calcite-type AlBO3: theory against experiment

### Lattice constant c
| source | value | notes |
|---|---|---|
| DFT-PBEsol | 13.72 Å | calculated |
| DFT-HSE06 | 13.75 Å | calculated |
| DFT-r2SCAN | 13.73 Å | calculated |
| DFT-PBE | 13.92 Å | calculated |
| expt. | 13.745 Å | diffraction |

### Volume
| source | value | notes |
|---|---|---|
| PET-OMAD-S (machine-learned potential) | 7.941 Å³/atom | calculated |
| PBE0 | 7.89 Å³/atom | calculated |
| SevenNet-l3i5 (machine-learned potential) | 8.144 Å³/atom | calculated |
| AFQMC on the volume (with the RPA's size correction) | 7.93 Å³/atom | calculated |
| r2SCAN+rVV10 | 7.866 Å³/atom | calculated |
| DFT-HSE06 | 7.89 Å³/atom | calculated |
| DFT-PBE | 8.16 Å³/atom | calculated |
| DFT-r2SCAN | 7.91 Å³/atom | calculated |
| r2SCAN0 | 7.76 Å³/atom | calculated |
| vdW-DF-C09 | 7.995 Å³/atom | calculated |
| DFT-PBEsol | 7.943 Å³/atom | calculated |
| MACE-MPA-0 (machine-learned potential) | 8.25 Å³/atom | calculated |
| DFT (LDA) | 7.742 Å³/atom | calculated |
| r2SCANh | 7.85 Å³/atom | calculated |
| expt. | 7.91 Å³/atom | diffraction |

### Lattice constant a
| source | value | notes |
|---|---|---|
| DFT-HSE06 | 4.46 Å | calculated |
| DFT-PBEsol | 4.478 Å | calculated |
| DFT-PBE | 4.506 Å | calculated |
| DFT-r2SCAN | 4.465 Å | calculated |
| expt. | 4.464 Å | X-ray diffraction at ambient conditions |

### Bulk modulus
| source | value | notes |
|---|---|---|
| PET-OMAD-S (machine-learned potential) | 204 GPa | calculated |
| PET-OMat-S (machine-learned potential) | 199.7 GPa | calculated |
| AFQMC on the volume (with the RPA's size correction) | 217 GPa | calculated |
| DFT-PBEsol | 217 GPa | calculated |
| AFQMC on the volume (with the RPA's size correction and r2SCAN's curve) | 217 GPa | calculated |
| r2SCAN+rVV10 | 231 GPa | calculated |
| DFT-PBE | 202.8 GPa | calculated |
| DFT-r2SCAN | 227 GPa | calculated |
| the RPA on the bulk modulus (on r2SCAN's orbitals) | 220 GPa | calculated |
| DFT-HSE06 | 225 GPa | calculated |
| MACE-MPA-0 (machine-learned potential) | 215.6 GPa | calculated |
| expt. | 207.2 GPa | synchrotron powder XRD in a diamond anvil cell at room temperature |